formula	space group	system	method	remark	result	lab value
SnZrNb2S8	No. 156	-1.6% equibiaxial strain in (0001)	PBE+D3(BJ)	-	cell volume per atom 20 Å^3/atom	-
Rb3AgMnO4	No. 15	-	PBE+U	-	magnetic moment 0.0 μ_B/atom	-
La2O3	No. 191	relaxed from P321	rSCAN	-	calculated bandgap 1.9 eV	La2O3 (P-3m1): band gap = 5.5 eV (optical edge)
MgO	No. 166	-	WC	-	heat of formation -2.8 eV atom⁻¹	MgO (phase not stated): formation enthalpy = -601.7 kJ/mol (298 K, macrocrystalline)
YSc2BN4	No. 119	-	PBE	doubtful	density of states within about 0.2 eV of the Fermi energy 0.051 states/eV per atom	-
Mo2Se3Te	P3m1	+1.5% biaxial strain in the (0001) plane	r2SCAN	-	calculated E_g^dir 0.988 eV	Mo2Se3Te (alloy, P63/mmc): optical gap = 1.42 eV (1 layer, photoluminescence peak)
CoTa2	No. 225	cell parameters taken from CoCu2	SCAN	-	density of states within about 0.2 eV of the Fermi energy 0.686 states/eV per atom; mean Fermi velocity ⟨v_F⟩ 4.888 10⁵ m/s; DOS spin polarization near E_F 23.35 %; maximum spin magnetic moment on a single atom 0.691 μ_B	-
VNbO4	I-4m2	spins ferromagnetic	PBE+rVV10L	-	magnetic moment 0.3 μ_B/atom	-
HfWS8	No. 89	-	RPBE	-	heat of formation -0.4 eV atom⁻¹	-
Ga2AlN3	No. 186	-	PET-OMat-S+D3(BJ) (machine-learned potential)	-	heat of formation -0.9 eV atom⁻¹	-
BaTiO3	No. 20	under uniaxial strain of +1.5% in the [001] direction, other dimensions fixed	PBE	-	effective mass of electrons 0.91 m0	unstrained BaTiO3 (P4mm): electron mass = 6.5 m_e
ordered Ta0.5Nb0.5Sb	No. 1	ordered Imm2 structure	PET-OMAD-S (machine-learned potential)	-	cell volume per atom 21 Å^3/atom	-
defect chalcopyrite ZnGa2S4	I-4	-	PBEsol+D3(BJ)	-	heat of formation -0.8 eV atom⁻¹	-
MgGeO2	No. 99	-	rev-vdW-DF2	-	lattice parameter a 3.774 angstrom; c-axis length 4.363 angstrom; density ρ 3.445 g/cm^3; average nearest-neighbour interatomic distance 2.001 angstrom	-
GaAl2F9	P-3m1	-	PET-MAD-S 1.6 (machine-learned potential)	-	cell volume per atom 12 Å^3/atom	-
NbZrSi2O8	I-4m2	+1.2% uniaxial strain along [001]	PET-OMat-S (machine-learned potential)	-	E(ε) − E(0) 1.779 meV per atom; uniaxial stress σ (positive in tension) 4.212 GPa	-